DFT results

Formula, Space group, Case, measured, Theory, Remark, Result
ordered PdGe0.5Si0.5, #26, +1.5% shear strain between [001] and [010], -, GGA-PBE, -, average nearest-neighbour interatomic distance 2.480 Å; minimum first-shell distance around Ge 2.506 Å; maximum first-shell bond length around germanium 2.900 Å
MgAl2O4, Imma, "+2.4% biaxial strain in the (010) plane, other dimensions held", -, PET-OMat-S (machine-learned potential), -, softest optical mode frequency at q = 0 (negative if unstable) 208.2 cm^-1
ordered Hf0.5Zr0.5Si, #26, +1.6% biaxial strain in the (010) plane, -, GGA-PBE, -, atomic volume 17.9 Å³ per atom
Li4In2GaAs, R-3m, +0.8% uniaxial strain along [11-20], -, GGA-PBEsol, -, atomic volume 17.3 Å³ per atom
LaLuAl2O6, R3, "+1% biaxial strain in the (0001) plane, other dimensions held", -, CHGNet 0.3.0 (machine-learned potential), -, ΔE vs. the undeformed cell 2.971 meV per atom; average of the two in-plane principal stresses (tension taken as positive) 4.417 GPa
WSSe, -, two-dimensional structure, -, GGA-PBEsol, -, E_f -0.73 eV atom⁻¹
AlBNAs, #187, -0.5% biaxial strain in the (0001) plane, -, PBE+D3(BJ), doubtful, mh* (harmonic average over directions) 0.217 m_e
Mg2ZnO3, #71, +2% biaxial strain in the (010) plane, -, PET-MAD-S 1.6 (machine-learned potential), -, ΔE vs. the undeformed cell 6.496 meV per atom; average of the two in-plane principal stresses (tension taken as positive) 5.223 GPa
Zr3WGe3Si5, #3, -, -, GGA-PBEsol, -, mean density of states in a window of roughly ±0.4 eV centred on EF 0.287 states/eV per atom
ordered Hf0.6Zr0.4C, #166, +2% uniaxial strain along [0001], -, GGA-PBEsol, -, average lateral strain -0.426 %
FeCoB2, #11, +3% uniaxial strain along [001], -, GGA-PBEsol, -, maximum first-shell bond length around cobalt 2.132 Å; average lateral strain -0.959 %
ordered MoS0.5Se1.5, #187, -0.5% biaxial strain in the (0001) plane, -, GGA-PBEsol, -, mh* (harmonic average over directions) 1.127 m_e
SnPbTeSe, #8, -, -, GGA-PBE, -, density 7.021 g/cm^3; average nearest-neighbour interatomic distance 3.067 Å; unit-cell edge length a 7.740 Å; b 4.465 Å; lattice parameter c 14.80 Å; angle between the a and c axes of the conventional cell 99.98 deg
GaAl2AsSb2, #156, -, -, GGA-PBE, -, C13 26.39 GPa; C33 108.8 GPa; C44 28.07 GPa; Voigt-Reuss-Hill Poisson ratio ν_VRH 0.250; empirically estimated Vickers hardness 4.823 GPa; longitudinal sound speed in the polycrystalline material 4.666 km s⁻¹
TiSi (titanium monosilicide), #65, -1% uniaxial strain along [010], -, MACE-MPA-0 (machine-learned potential), without LO-TO splitting, highest Γ-point phonon frequency 373 cm^-1
K2WO4 (potassium orthotungstate), #12, +1.6% biaxial strain in the (001) plane, -, r²SCAN, -, effective mass of electrons 0.61 m_e
IrNiSi, F-43m, -, -, LDA, -, atomic volume 13.5 Å³ per atom
AuAlSe2, -, two-dimensional structure, -, LDA, without LO-TO splitting, highest Γ-point phonon frequency 402 cm^-1
La2FeAlO6, #123, -, -, CHGNet 0.3.0 (machine-learned potential), -, incompressibility 173 GPa
Ge4TeSe3, R3m, at 8 GPa, -, LDA, -, atomic volume 20.2 Å³ per atom
ordered HfSSe0.5Te0.5, #156, -, -, PBE+D3(BJ), -, atomic volume 23.9 Å³ per atom
HfSnO4, #13, -, -, rSCAN, doubtful: it includes the strain energy of another functional's geometry, E_f -2.90 eV atom⁻¹
Cs2SnI6 (dicesium tin hexaiodide), #225, -, -, MACE-MPA-0 (machine-learned potential), -, GH 3.32 GPa; aggregate Young's modulus Y (VRH) 8.88 GPa; C11 11.88 GPa; C12 7.67 GPa; C44 4.51 GPa
GdY4Zn5, #123, -, -, PBE+U, -, unit-cell edge length a 3.589 Å; lattice parameter c 17.90 Å
TaWSi2C4, P3m1, -, -, GGA-PBE, -, E_f 0.11 eV atom⁻¹
Mg3P2 (trimagnesium diphosphide), #164, -, -, PET-MAD-S 1.6 (machine-learned potential), without LO-TO splitting, highest Γ-point phonon frequency 346 cm^-1
RuIrCuNi, #99, -, -, GGA-PBEsol, -, atomic volume 12.4 Å³ per atom
Ti2Ta3NbN6, P-6m2, -, -, SevenNet-l3i5 (machine-learned potential), -, softest optical mode frequency at q = 0 (negative if unstable) 58.10 cm^-1
B1 sodium bromide, -, +1.5% biaxial strain in the (001) plane, unstrained NaBr (Fm-3m): volume 26.64 Å³/atom (diffraction), PW91, -, atomic volume 27.9 Å³ per atom
Ba2TiSnO6, #123, -, -, GW (G₀W₀@PBE), -, computed energy gap 2.91 eV
hawleyite (cadmium monosulfide), -, -, CdS (P63mc): static permittivity 9.1, GGA-PBE, doubtful, static dielectric constant 10.3
Cs2PbGeCl6, #225, -, -, PET-OMat-S+D3(BJ) (machine-learned potential), -, atomic volume 32.7 Å³ per atom